Computed values

TaAlO₄ (Pbcn, #60), (010) in-plane biaxial strain of +1.6%, no out-of-plane cell relaxation
functional: HSE06
theoretical band gap Eg: 4.87 eV

ordered K₂Se₀.₂₅S₀.₇₅ (Pm3̄m, #221)
functional: HSE06@PBE
theoretical band gap Eg: 3.11 eV

ordered Ba₀.₅Sr₀.₅HfO₃ (P4/mmm, #123)
functional: rSCAN
theoretical band gap Eg: 4.19 eV

PbSiC₂ (P3m1, #156)
functional: HSE06@PBE
theoretical band gap Eg: 1.04 eV

cubic HfSrO₃ (Pm3̄m, #221)
functional: r2SCAN0
theoretical band gap Eg: 6.45 eV
lab value: band gap 6.1 eV (cubic perovskite)

ordered AlSe₀.₅S₀.₅, isolated sheet
functional: PBE0@PBE
theoretical band gap Eg: 3.48 eV

Mn2Fe3 (Fmmm), -3.6% biaxial strain in the (001) plane, other dimensions held
functional: optB88-vdW
theoretical band gap Eg: 0.00 eV

HfZr₂CN₂ (I4/mmm, #139)
functional: RPBE
theoretical band gap Eg: 0.00 eV

AlLuO₃ (P6₃/mmc, #194)
functional: HSE06@PBE
theoretical band gap Eg: 5.36 eV

PbCsBr₂Cl (P4/mmm, #123), -1% (110) biaxial strain
functional: HSE06
theoretical band gap Eg: 1.80 eV
lab value: unstrained PbCsBr2Cl (phase not stated): band gap 2.57 eV (polycrystal)

WAlCAs (P3m1, #156)
functional: r2SCAN
theoretical band gap Eg: 0.00 eV

BaSnTi2O6 (Amm2)
functional: PBEsol
theoretical band gap Eg: 1.73 eV

Hf₃Sr₂BaO₉ (P3̄m1, #164)
functional: HSE06
theoretical band gap Eg: 5.24 eV

SrAl2ZrO6 (R32), at 16 GPa
functional: GW (G0W0 from PBE)
theoretical band gap Eg: 5.49 eV

CuLiNa₆S₄ (C2/m, #12)
functional: PBE0
theoretical band gap Eg: 4.12 eV

delafossite InAgO₂ (R3̄m, #166)
functional: HSEsol
theoretical band gap Eg: 1.41 eV
lab value: band gap 2.05 eV (3-layer polytype, powder, diffuse reflectance)

InNaTe₂ (I4/mcm, #140)
functional: GW (G0W0 from PBE)
theoretical band gap Eg: 1.28 eV

ZnHg₂PbTe₄ (Pmm2, #25)
functional: HSE06
theoretical band gap Eg: 0.66 eV

Cd₂MgS₃ (P6₃mc, #186), +1% (101̄0) biaxial strain
functional: HSE06@PBE
theoretical band gap Eg: 2.48 eV

Na3ScAs2 (Cmmm), at 4 GPa
functional: PW91
theoretical band gap Eg: 0.00 eV

SnHfS₂Se₂, isolated sheet, uniaxial strain εyy = +1%, y in-plane and ⊥ shortest lattice vector
functional: HSE06
theoretical band gap Eg: 0.49 eV

ε-FeSi (P213)
functional: PBE
theoretical band gap Eg: 0.15 eV
lab value: band gap 0.06 eV (electrical transport)

AlS, isolated sheet
functional: HSE06@PBE
theoretical band gap Eg: 2.67 eV

Sn₃Zr₃N₈ (R3̄m, #166)
functional: HSE06@PBE
theoretical band gap Eg: 2.82 eV

CuAu-ordered GaP₀.₅As₀.₅, +2% (100) biaxial strain
functional: HSE06@PBE
theoretical band gap Eg: 1.17 eV
lab value: unstrained GaP0.5As0.5 (alloy, F-43m): band gap 2.0 eV (300 K)

ZnSe
functional: PBE0
theoretical band gap Eg: 3.17 eV
lab value: band gap 2.69 eV

InGa2AlAs4 (Cm)
functional: GW (G0W0 from PBE)
theoretical band gap Eg: 0.94 eV

B₂PN, isolated sheet, isotropic in-plane strain of -3%
functional: HSE03
theoretical band gap Eg: 2.21 eV

NdGeSi (Imma, #74), -4.5% (001) biaxial strain
functional: r2SCAN
theoretical band gap Eg: 0.00 eV

ordered Mg₀.₅Zn₀.₅O (R3m, #160), +1% (101̄0) biaxial strain
functional: PBE0@PBE
theoretical band gap Eg: 4.01 eV
lab value: Mg0.5Zn0.5O (alloy): band gap 4.5 eV (film, metastable solid solution)

CaHBr, isolated sheet
functional: PBE
theoretical band gap Eg: 4.47 eV

GaCuPCl (I2₁2₁2₁, #24), -0.5% (001) biaxial strain
functional: PBEsol
theoretical band gap Eg: 0.78 eV